Formula; Space group; Method; Remark; Energy of formation [eV per atom]; lab value
zinc hafnium nitride (ZnHfN2); R-3m; DFT-HSE06; -; -0.96; -
Nb-Co-Ga compound NbCoGa2; P4/mmm; DFT-HSE06; -; -0.29; -
niobium cadmium chloride (Nb2CdCl6); C2/m; vdW-DF-cx; doubtful: it includes the strain energy of another functional's geometry; -1.24; -
BeBi4CdGe2; I-4; r²SCAN+SOC; -; 0.22; -
Mg4IrPdGe2; P-6m2; MACE-MPA-0 (machine-learned potential); -; -0.44; -
tungsten germanide (W3Ge); P4/mmm; r²SCAN+SOC; -; 0.40; -
strontium niobium tin oxide (Sr2NbSnO6); I4/m; DFT-r2SCAN; -; -2.71; -
hafnium zirconium titanium oxide (HfZrTiO6); P3m1; DFT (LDA); doubtful: it includes the strain energy of another functional's geometry; -3.40; -
hafnium indium nitride (Hf2InN); P6_3/mmc; optB88-vdW; doubtful: it includes the strain energy of another functional's geometry; -1.12; -
La2AlSn; Amm2; DFT-r2SCAN; -; -0.71; -
CuHg2ScTe4; Cm; MACE-MPA-0 (machine-learned potential); -; -0.40; -
Ag2BaSSeSiTe2; Cm; DFT-r2SCAN; -; -0.80; -
B2SiGe3P2; C2; RPA@r²SCAN; -; -0.09; -
MgPd2Zn; Fm-3m; DFT (LDA); -; -0.66; -
Cr-Co compound CrCo2; Immm; AM05; doubtful: it includes the strain energy of another functional's geometry; 0.03; -
MgHgPb2P4; I-4; MS2; doubtful: it includes the strain energy of another functional's geometry; 0.04; -
Br3ClRb4; Pm-3m; PET-MAD-S 1.6 (machine-learned potential); -; -2.13; -
lead mercury tin sulfide (Pb2HgSnS4); Pmm2; DFT-PBEsol; -; -0.40; -
ScZrSnC; P-6m2; r²SCAN+SOC; -; -0.88; -
MnReAl10; Imm2; PET-OMat-S (machine-learned potential); -; -0.18; -
Fe2O3 (iron(III) oxide); R-3c; RPA@r²SCAN; doubtful: the run may have ended in a false, metastable or unconverged electronic or spin state; -1.29; formation enthalpy -823.5 kJ/mol, or -1.707 eV/atom (298 K, Kubaschewski thermochemical tables)
MoSeTe3Zr; P3m1; rev-vdW-DF2; doubtful: it includes the strain energy of another functional's geometry; -0.58; -
Re-Ag compound ReAg8; I4/mmm; r²SCAN+rVV10; -; 0.40; -
Hf-Mo compound Hf2Mo; I4/mmm; DFT-PBEsol; -; -0.01; -
Cd4STe3; Amm2; r²SCAN+D3(BJ); -; -0.56; -
K2PtS2; Immm; r²SCAN+SOC; -; -1.12; -
VAl; Cmmm; DFT-r2SCAN; -; -0.29; -
V-Rh-Ga compound V5RhGa2; P-4m2; MACE-MPA-0 (machine-learned potential); -; -0.29; -
BBr2CsMgO3Zn; R3; mBEEF; -; -2.28; -
LiCu2SbS4; I-42m; r²SCAN+D4; -; -0.59; -
Ag2S3Sb2Se3; Cm; MACE-MPA-0 (machine-learned potential); -; -0.04; -
Hf2TiS2Se4; P3m1; rev-vdW-DF2; doubtful: it includes the strain energy of another functional's geometry; -1.41; -